Simulation summary

Formula  Symmetry  Method  Volume [Å³ per atom]  experimental value
Cr2NiPt5  I4/mmm  PBEsol  13.9  -
TlRbSe  F-43m  SevenNet-0 (machine-learned potential)  39.6  -
BaIr2B2  Fddd  HSE06  15.9  -
GeLi2PbS2Se2  Fmm2  MS0  22.5  -
AsAu2  Fm-3m  MACE-MPA-0 (machine-learned potential)  20.7  -
ScZrRuPt  F-43m  r2SCAN  17.5  -
PSnSr4  P4/mmm  MS2  37.0  -
CaGa2O6Ti  R3  PBEsol  10.7  -
Ag2MgS4Sn  P-42m  PET-OMat-S (machine-learned potential)  24.4  -
In3GaBi4  P-4m2  HSE06  36.8  -
CaCdCs2Sb2  P-4m2  PBEsol  37.9  -
GaY  Cmcm  HSE06  24.1  volume 23.79 Å³/atom (diffraction)